DFT results

| Compound | Symmetry | System | expt. | Method | Remark | Result |
|---|---|---|---|---|---|---|
| NbVI6 | P-31m, no. 162 | neutral vanadium antisite on the iodine site, 24-atom simulation cell, with respect to the elemental phases | - | r²SCAN+D3(BJ) | doubtful | ΔE_f 3.58 eV |
| CsNaTiO3 | Cmcm, no. 63 | selenium atom occupying an oxygen lattice site (SeO) (6-fold site), on 1 of 24 sublattice sites | - | HSE06 hybrid DFT | - | energy of substitution 2.83 eV |
| Ruddlesden-Popper Sr2TiO4 | - | - | volume 13.58 Å³/atom (diffraction) | HSE06 hybrid DFT | - | volume 13.5 Å³/atom |
| BaPtZn3 | Cmc21 | (110) surface, 8.1 Å film | - | HSE06 hybrid DFT | - | computed E_gap 0.00 eV |
| V4FeS4 | I4/m, no. 87 | - | - | r2SCAN meta-GGA | - | density of states within about 0.4 eV of the Fermi energy 0.612 states/eV per atom; spin polarisation near the Fermi level 5.64 %; largest single-site spin moment (m_max) 2.329 μ_B |
| PtPd2Ag6 | C2/m | (100) surface, 12.7 Å film | - | DFT (PBEsol) | - | WF 4.46 eV |
| Nb4Mo3Cr | P4/mmm, no. 123 | vanadium atom occupying a niobium lattice site (8-fold site), on 1 of 16 sublattice sites | - | r2SCAN meta-GGA | - | density of states within about 0.4 eV of the Fermi energy 0.788 states/eV per atom |
| La5NS4 | R-3m, no. 166 | - | - | HISS | - | computed E_gap 0.00 eV |
| SnGeTe2 | Cm | (010) surface, 4.3 Å film | - | SevenNet-l3i5 (machine-learned potential) | - | surface formation energy 0.16 J/m2 |
| Pb3S2Se | C2/c, no. 15 | antimony atom occupying a selenium lattice site (SbSe), on 1 of 6 sublattice sites | - | optB88-vdW | - | computed maximum gap around the Fermi energy 0.334 eV; computed HOMO-LUMO energy gap ΔE_HL 0.000 eV |
| GaAl2PSb2(100) surface | Imm2, no. 44 | 6.3-Å-thick slab | - | r2SCAN meta-GGA | - | surface formation energy 0.69 J/m2 |
| Zr4CuSe4S4(001) surface | F-43m, no. 216 | 5.2-Å-thick slab | - | r2SCAN meta-GGA | - | WF 4.08 eV |
| fluorite-type CoSi2 | Fm-3m | Ga substituting for Co, 1 in 8 | - | DFT-LDA | doubtful: it includes the strain energy of another functional's geometry | energy of substitution 2.73 eV |
| D03 Fe3Ga | - | zirconium atom occupying an iron lattice site (ZrFe) (next to 8 Fe), on 1 of 24 sublattice sites | - | DFT (PBEsol) | - | density of states within about 0.4 eV of the Fermi energy 1.031 states/eV per atom; spin polarisation near the Fermi level -21.53 %; net spin magnetisation per cell 41.52 μ_B; largest single-site spin moment (m_max) 2.457 μ_B |
| CoPt2Ni4 | - | (100) thin film, ca. 8 Å thick, in the ordered crystal's own setting, outermost Pt sites occupied by Fe | - | r2SCAN meta-GGA | - | WF 4.41 eV |
| Fe2Rh3Cu(10-10) surface | P-3m1, no. 164 | 3.6-Å-thick slab | - | MACE-MPA-0 (machine-learned potential) | - | surface formation energy 1.90 J/m2 |